compound	symmetry	system	theory	remark	calculated energy band gap [eV]	observed
Mg4AlNbO8	I-4, #82	-	HSE06@PBE	-	5.2	-
SnSi2O6	C222	-	rev-vdW-DF2	-	3.3	-
WSSe	P-6m2	+1.5% biaxial strain in the (0001) plane	PBE	-	0.6	WSSe (P3m1): optical gap = 1.9 eV (film, 1 layer, 0 K, photoluminescence)
Nb2Mo2CO3	P3m1	on the lattice of Nb2Mo2CN3	PBEsol	-	0.0	-
Ba2ZrTiO6	Fm-3m, #225	-	HSE06	-	3.9	Ba2ZrTiO6 (alloy, Pm-3m): band gap = 3.3 eV (diffuse reflectance)
InS	P63/mmc, #194	starting from the P63/mmc structure	HSE06@PBE	-	1.6	InS (orthorhombic, Pnnm): band gap = 1.9 eV
GaAlB2N4	P3m1, #156	-	PBE+D3(BJ)	-	0.0	-
VMnP	P4/nmm	+3% biaxial strain in the (110) plane, other dimensions held	PBEsol	doubtful	0.0	-
In2PBr	-	sheet, +1.2% biaxial strain in its plane	HSE06@PBE	doubtful: the k-points may have missed a band edge, or a crossing of bands	0.5	-
HfZr2TiSe8	Amm2, #38	-	mBJ	-	0.8	-
monoclinic NaOH	P21/m, #11	-	HSE06	-	4.9	-
SnSSe	-	two-dimensional structure	HSEsol	-	1.6	-
RbMg2AsSe	I-4m2	-	r²SCAN	-	1.0	-
MoO3	Pm-3m, #221	constrained to the ReO3 lattice	PBE+SOC	-	0.0	unstrained MoO3 (Pnma): optical gap = 3.05 eV
InAlSb2	F-43m	-	PBE0	-	2.0	-
In3GaO6	R32, #155	(10-10) in-plane biaxial strain of +2.25%, no out-of-plane cell relaxation	PBEsol	-	1.0	-